Computed values

formula & symmetry & system & theory & remark & result & lab value \\
\hline
La-Cu-Ga compound LaCu$_4$Ga$_6$ & P$\bar{6}$m2 & substitutional silicon impurity at the gallium site (SiGa) (12-fold site), 1 in every 18 substituted & optB88-vdW & - & density of electronic states g(E) within roughly 0.4 eV on either side of the Fermi level 0.323 states/eV per atom & - \\
palladium germanide (Pd$_3$Ge) & I4/mcm & - & r²SCAN & - & density of electronic states g(E) within roughly 0.4 eV on either side of the Fermi level 0.296 states/eV per atom & - \\
scandium iridium indium oxide (Sc$_2$IrInO$_8$) & Cmmm & neutral vacant oxygen site (VO) (next to 1 In, 1 Ir and 1 Sc), 24-atom supercell & r²SCAN & - & density of electronic states g(E) within roughly 0.4 eV on either side of the Fermi level 0.446 states/eV per atom & - \\
NiAs-type aluminum arsenide & - & substitutional sodium impurity at the aluminum site (NaAl), 6.25% Na-doped & r²SCAN & - & density of electronic states g(E) within roughly 0.4 eV on either side of the Fermi level 0.311 states/eV per atom & - \\
ytterbium rhodium silicide (YbRh$_2$Si$_2$) & I4/mmm & substitutional palladium impurity at the rhodium site (PdRh), 1 in every 10 substituted & SG4 & - & density of electronic states g(E) within roughly 0.4 eV on either side of the Fermi level 0.371 states/eV per atom & - \\
Cu2In2Sb & C2/m & Pt substituting for Cu, 1 in 12 & HSE06 & - & density of electronic states g(E) within roughly 0.4 eV on either side of the Fermi level 0.328 states/eV per atom & - \\
Ti5Al2C2N & R-3m & - & HSE06 & - & density of electronic states g(E) within roughly 0.4 eV on either side of the Fermi level 0.305 states/eV per atom & - \\
Pt2BiSe3 & R-3m & Pb substituting for Bi, 1 in 4 & r²SCAN & - & density of electronic states g(E) within roughly 0.4 eV on either side of the Fermi level 0.407 states/eV per atom & - \\
Nb2Cr3Si & P63/mmc & Ta substituting for Nb, 25% Ta & HSE06 & - & density of electronic states g(E) within roughly 0.4 eV on either side of the Fermi level 0.308 states/eV per atom & - \\
Ga-Al compound Ga$_5$Al$_7$ & C2/m & - & r2SCAN+D4 & - & density of electronic states g(E) within roughly 0.4 eV on either side of the Fermi level 0.397 states/eV per atom & - \\
Ba-Ir-Pd-Ga compound BaIr$_2$PdGa$_4$ & R$\bar{3}$m & - & LDA & doubtful & density of electronic states g(E) within roughly 0.4 eV on either side of the Fermi level 0.378 states/eV per atom & - \\
zirconium zinc nitride (Zr$_6$ZnN) & P$\bar{1}$ & substitutional niobium impurity at the zirconium site (NbZr) (13-fold site), 1 in every 18 substituted & PBEsol & - & density of electronic states g(E) within roughly 0.4 eV on either side of the Fermi level 0.876 states/eV per atom & - \\
scandium hafnium nitride (ScHfN$_2$) & P6$_3$/mmc & substitutional oxygen impurity at the nitrogen site (ON), 1 in every 16 substituted & HSE06 & - & density of electronic states g(E) within roughly 0.4 eV on either side of the Fermi level 0.240 states/eV per atom & - \\
δ-AuSn & P63/mmc & Sc substituting for Au, 1 in 16 & r²SCAN & - & density of electronic states g(E) within roughly 0.4 eV on either side of the Fermi level 0.365 states/eV per atom & - \\
L12 Ni3Fe & Pm-3m & - & PBEsol & - & density of electronic states g(E) within roughly 0.4 eV on either side of the Fermi level 0.863 states/eV per atom; DOS spin polarization near E$_F$ -59.82 %; max. atomic spin moment m$_s$ 2.870 μ_B & ordered moment 2.97 μB (for Fe, neutron diffraction) \\
La2Zn5Al3 & P-4m2 & - & HSE06 & - & density of electronic states g(E) within roughly 0.4 eV on either side of the Fermi level 0.350 states/eV per atom & - \\